Calculated properties

We ran HSE06@PBE on rubidium bromide (Pm-3m, cubic) (+2% biaxial strain in the (001) plane) and found that its computed minimum direct band gap is 5.558 eV. When unstrained RbBr (Fm-3m) is measured, the band gap is 7.7 eV (single crystal).
When ordered Sn₀.₂₅Si₀.₇₅O₂ (C2/m, monoclinic) is calculated with r²SCAN, the mean atomic volume is 9 A^3/atom.
When SSeZr (P3m1, trigonal) is calculated with PBE+D3(BJ) (remark: doubtful), the static k value is 44.
We ran GGA-PBE on GePdPtSi (P2₁/m, monoclinic) (-1% biaxial strain in the (100) plane) and found that its electronic DOS in a window of about ±0.2 eV centered on the Fermi energy is 0.261 states/eV per atom.
We ran PET-OMat-S (machine-learned potential) on GePdPt₃Si₃ (Pm, monoclinic) (at 16 GPa) and found that its mean atomic volume is 14 A^3/atom.
We ran LDA on C₅Sb₆Se₅ (Cm, monoclinic) and found that its mean atomic volume is 21 A^3/atom.
We ran GGA-PBEsol on ClNa₃O (Pm-3m, cubic) (-2% biaxial strain in the (111) plane) and found that its mean atomic volume is 18 A^3/atom. In the lab, unstrained ClNa3O (Pm-3m) shows a volume of 18.18 Å³/atom (diffraction).
When AgPtTa₃W₃ (Pmmm, orthorhombic) (-2.25% biaxial strain in the (001) plane) is calculated with r²SCAN, the unit cell dimension a is 3.356 Å, the b-axis length is 4.318 Å, the c lattice constant is 8.965 Å, the mass per unit volume is 17.86 g cm⁻³, the mean nearest-neighbor separation is 2.734 Å and the shortest Pt nearest-neighbour distance is 2.734 Å.